Calculated properties

- LiMnO2 in Pnma: r2SCAN+U+rVV10 formation energy -2.12 eV/atom; vs expt.: LiMnO2 (Pmmn): formation enthalpy = -839.4 kJ/mol (powder, 300 K)
- hexagonal NaMo<sub>3</sub>S<sub>6</sub> in P6<sub>3</sub>22: r2SCAN+rVV10 formation energy -0.97 eV/atom
- monoclinic NaLi(BF<sub>4</sub>)<sub>2</sub> in C2/m: r2SCAN0 formation energy -3.27 eV/atom
- Ti2Rh in I4/mcm: GGA-PBE formation energy -0.44 eV/atom
- trigonal tin selenide in P-3m1: r2SCAN+rVV10 formation energy -0.37 eV/atom; vs expt.: SnSe (Pnma): formation enthalpy = -83.27 kJ/mol (298 K, Knudsen effusion mass spectrometry)
- rhombohedral Rb<sub>2</sub>BaMo<sub>2</sub>O<sub>8</sub> in R-3m: r2SCAN+rVV10 formation energy -2.54 eV/atom
- rhombohedral nickel chloride in R-3m: GGA-PBE formation energy -0.68 eV/atom; vs expt.: formation enthalpy = -73 kcal/mol (298 K)
- cubic Li<sub>3</sub>Hg in Pm-3m: r2SCAN meta-GGA formation energy -0.26 eV/atom